Simulation summary

Formula	Symmetry	System	observed	Theory	Remark	Result
Cu3Al5	Pm	(001) biaxial strain, ε = -1.2%	-	PBE	-	longest Al–neighbour distance in the first coordination sphere 2.981 Å; εzz (z normal to the (001) plane) 1.254 %
CsK2	P63/mmc	-	volume 87.50 Å³/atom (diffraction)	MACE-MPA-0 (machine-learned potential)	-	cell volume per atom 86.8 A^3/atom
CdCuS2	P3m1	-	-	PBEsol	-	density of electronic states g(E) within roughly 0.2 eV on either side of the Fermi level 0.538 states/eV per atom; avg. Fermi velocity vF 3.624 10⁵ m/s
SrPbTi2O6	Amm2	-2% biaxial strain in the (001) plane	-	PBE	doubtful	electron band mass 0.82 m_e
vacancy-ordered double perovskite Cs2TiCl6	-	-	Cs2TiCl6 (Fm-3m): optical gap 2.54 eV (film, optical absorption onset)	PBEsol	-	theoretical energy band gap 2.22 eV
Pb2HfTiO6	I4mm	-	-	SevenNet-0 (machine-learned potential)	-	E_f -2.47 eV/atom
Sc4YN5	I4/mmm	[001] axis strained by +1%, remaining dimensions unchanged	-	PBEsol	-	mean distance to the closest neighbouring atom 2.227 Å; shortest bond length from N to its first coordination sphere 2.212 Å; longest N–neighbour distance in the first coordination sphere 2.411 Å
ordered RuGe0.5Si0.5	P2_1	-0.8% [001] uniaxial strain	unstrained RuGe0.5Si0.5 (alloy, P213): band gap 0.2 eV (electrical transport)	PBEsol	doubtful: the gap is so narrow that the bands may be crossed or inverted	theoretical energy band gap 0.14 eV
h-BN	P6_3/mmc	-	BN (hexagonal layered, P63/mmc): smallest direct gap 6.36 eV (film, 300 K, photocurrent excitation spectroscopy)	HSE03	-	theoretical minimum direct energy gap 4.571 eV
Te6O11Br2	Cmcm	[001], [010] shear strain component = +4.5%	-	r2SCAN	-	mean distance to the closest neighbouring atom 2.028 Å; shortest bond length from O to its first coordination sphere 1.898 Å; longest O–neighbour distance in the first coordination sphere 2.059 Å
IrWO5	Amm2	(001) in-plane biaxial strain of +1.6%, no out-of-plane cell relaxation	-	MACE-MPA-0 (machine-learned potential)	-	strain energy Es 9.953 meV/atom; half-trace of the in-plane stress tensor (compression negative) 6.933 GPa
KCu4S3	P4/mmm	-	-	PBE	-	density of electronic states g(E) within roughly 0.2 eV on either side of the Fermi level 0.476 states/eV per atom
Ba3S2Se	P-6m2	-	-	PET-MAD-S 1.6 (machine-learned potential)	without LO-TO splitting	top zone-centre optical mode 242 cm^-1
Bi2O2Se	I4/mmm	-	-	revPBE	-	theoretical energy band gap 0.45 eV
Ga4AlAs4Sb	Imm2	-1.2% [001] uniaxial strain	-	PBE0	-	theoretical minimum direct energy gap 1.389 eV
Pb2SnTiO6	P4mm	-	-	PET-OMAD-S (machine-learned potential)	-	cell volume per atom 13.1 A^3/atom
PbBiFeTiO6	Imm2	-	-	PET-OMat-S (machine-learned potential)	-	cell volume per atom 14.0 A^3/atom
Mg2ZnO3	I4/mmm	-0.8% biaxial strain in the (001) plane	-	PBEsol	-	a-axis lattice constant 2.972 Å; c-axis lattice parameter 12.76 Å; mass per unit volume 4.774 g/cm3; mean distance to the closest neighbouring atom 2.102 Å; shortest bond length from Mg to its first coordination sphere 2.102 Å; longest Mg–neighbour distance in the first coordination sphere 2.119 Å
Ga3N2As	P3m1	on the lattice of Ga3N2P	-	TPSS	doubtful	density of electronic states g(E) within roughly 0.4 eV on either side of the Fermi level 0.115 states/eV per atom
SnHf2N4	Imma	-	-	LDA	-	hole effective mass mh* harmonically averaged over directions 0.552 m_e
TiTaAl6	P4/mmm	-0.5% biaxial strain in the (001) plane	-	PET-MAD-S 1.6 (machine-learned potential)	-	cell volume per atom 15.5 A^3/atom
B2 MnZn	Pm-3m	(001) biaxial strain, ε = -1.2%	unstrained MnZn (Pm-3m): volume 14.47 Å³/atom (diffraction)	PBE	-	cell volume per atom 13.9 A^3/atom
Na2In2GeS6	Cc	+2.25% [100] uniaxial strain	-	PET-OMAD-S (machine-learned potential)	-	strain energy Es 0.557 meV/atom; longitudinal stress in uniaxial tension (+) or compression (−) 0.361 GPa
AgInTe2	R3m	-	AgInTe2 (I-42d): volume 33.02 Å³/atom (diffraction)	LDA	-	cell volume per atom 26.1 A^3/atom